{"compound": "ScCu₂", "space_group": "No. 139", "method": "PW91", "electronic density of states near the Fermi level (within about 0.2 eV) [states/eV per atom]": 0.378, "average electron speed at the Fermi level [10⁵ m/s]": 5.081}
{"compound": "ε-TiH2", "space_group": "I4/mmm", "system": "at 5 GPa", "method": "DFT-PBEsol", "phonon resistivity ρ_ph perpendicular to c at room temperature [uOhm cm]": 20.41, "c-axis resistivity due to electron-phonon scattering at room temperature [uOhm cm]": 18.59, "e-ph coupling constant": 0.227, "300 K electron mean free path [nm]": 8.659, "measured": "TiH2 (Fm-3m) at ambient pressure: resistivity = 71 μΩ cm (polycrystal, 298 K, AC impedance at 10 Hz)"}
{"compound": "ZrSiO4", "space_group": "I41/amd", "method": "PET-OMAD-S (machine-learned potential)", "K_0 [GPa]": 212, "measured": "bulk modulus = 223.9 GPa (zircon, 298 K, adiabatic)"}
{"compound": "antifluorite Li2Se", "space_group": "Fm-3m", "system": "+1.6% uniaxial strain along [001]", "method": "DFT-PBE", "mean atomic volume [Å³/atom]": 18.3, "measured": "unstrained Li2Se (Fm-3m): volume = 18.05 Å³/atom (diffraction)"}